Computed values

[revTPSS] Bi2CdS4 in C2/m: theoretical least direct gap = 1.58 eV
[LC-ωPBE] xenotime YPO4 in I41/amd, on the r2SCAN structure: theoretical least direct gap = 13.82 eV [observed: band gap 8.1 eV]
[r²SCAN+D4] Zn4Si2O7(OH)2·H2O in Imm2: theoretical least direct gap = 4.06 eV
[mTASK] rock-salt NaCl in Fm-3m, at the r²SCAN equilibrium geometry: theoretical least direct gap = 10.13 eV [observed: band gap 8.6 eV (298 K)]
[B3LYP] ZrGeTe4 in Cmc2_1, r2SCAN+rVV10 optimized structure (remark: it relaxed far from the starting structure): theoretical least direct gap = 1.32 eV
[PBE+U] KV2O4(IO3)3 in Ima2: theoretical least direct gap = 1.79 eV
[r²SCANh] alpha-BeO: theoretical least direct gap = 9.56 eV [observed: band gap 10.59 eV (wurtzite)]
[G0W0@r²SCAN, plus r²SCAN's shift by spin-orbit coupling] Tl2SnS3 in C2/m, on the r2SCAN+rVV10 structure: theoretical least direct gap = 1.85 eV [observed: band gap 1.44 eV (monoclinic)]
[r²SCAN+D3] LiH in Fm-3m: theoretical least direct gap = 3.60 eV
[DFT (r2SCAN)] tetragonal BiOI in P4/nmm: theoretical least direct gap = 2.20 eV [observed: smallest direct gap 1.94 eV (298 K, optical absorption)]
[AM05] CoP2 in P2_1/c: theoretical least direct gap = 0.51 eV [observed: band gap 0.34 eV (powder, temperature dependence of resistivity)]
[vdW-DF3-opt2] Ba3Er2P4S16 in Pbcn (remark: 4f levels left out): theoretical least direct gap = 2.23 eV
[G0W0@r²SCAN, plus r²SCAN's shift by spin-orbit coupling] TlHgCl3 in Pnma, on the r2SCAN+rVV10 structure: theoretical least direct gap = 4.31 eV [observed: band gap 2.74 eV (single crystal, 292 K, optical absorption edge)]
[hybrid DFT (HSE06)] α-La2S3: theoretical least direct gap = 1.74 eV [observed: La2S3 (γ, Th3P4-defect structure, I-43d): optical gap 2.9 eV]
[B3LYP] EuCdGeS4 in Ama2, on the r2SCAN structure: theoretical least direct gap = 2.23 eV [observed: band gap 2.5 eV]
[PBEsol-1/2] BaCuSeF in P4/nmm, at the r²SCAN equilibrium geometry: theoretical least direct gap = 2.66 eV [observed: band gap 3.0 eV (298 K, bulk sample, undoped)]
[DFT (PBEsol)] chalcopyrite CuAlTe2: theoretical least direct gap = 1.13 eV [observed: band gap 2.06 eV (chalcopyrite, 300 K)]
[r²SCAN with spin-orbit coupling] HgIn2Se4 in I-4, r2SCAN+rVV10 optimized structure: theoretical least direct gap = 0.92 eV [observed: band gap 1.45 eV]
[r²SCAN+rVV10] HfB2O5 in P21/c: theoretical least direct gap = 5.13 eV
[B3LYP] skutterudite CoAs3 in Im-3: theoretical least direct gap = 0.67 eV [observed: band gap 0.18 eV (skutterudite, polycrystal, hot-pressed, resistivity)]
[G0W0@r²SCAN+U] CrOCl in Pmmn, r2SCAN+U+rVV10 relaxed structure: theoretical least direct gap = 3.56 eV [observed: band gap 2.8 eV]
[PBE0] BiSeI in Pnma, on the r2SCAN+rVV10 structure: theoretical least direct gap = 2.81 eV [observed: BiSeI (Pnma): smallest direct gap 1.39 eV (film, room-temperature photoluminescence peak)]
[BEEF-vdW] CeVO4 in I41/amd: theoretical least direct gap = 0.13 eV [observed: band gap 1.8 eV (powder, diffuse reflectance)]
[QSGW] demicheleite-(I) (BiSI) in Pnma, r2SCAN+rVV10 optimized structure: theoretical least direct gap = 3.01 eV [observed: smallest direct gap 1.63 eV (room-temperature photoluminescence peak)]
[HSEsol] wurtz-stannite Cu2MgSiS4: theoretical least direct gap = 3.08 eV [observed: band gap 3.2 eV (orthorhombic)]
[PBE0] rock-salt CaSe in Fm-3m: theoretical least direct gap = 4.74 eV [observed: smallest direct gap 4.9 eV (NaCl type, single crystal, 2 K, direct gap at X point)]
[B3LYP] wurtzite CdS in P6_3mc: theoretical least direct gap = 2.28 eV [observed: band gap 2.42 eV (wurtzite, at Γ)]
[r²SCAN0] NiCO3 in R-3c: theoretical least direct gap = 7.19 eV
[r²SCAN0] pseudobrookite MgTi2O5: theoretical least direct gap = 5.70 eV [observed: band gap 3.4 eV (pseudobrookite)]
[DFT (PBE)] Li3N in P6/mmm: theoretical least direct gap = 1.26 eV
[r²SCANh] Ba(IO3)2·H2O in C2/c: theoretical least direct gap = 5.17 eV
[r²SCAN0] La3LuSe6 in Pnnm: theoretical least direct gap = 1.95 eV [observed: band gap 1.26 eV (powder, diffuse reflectance)]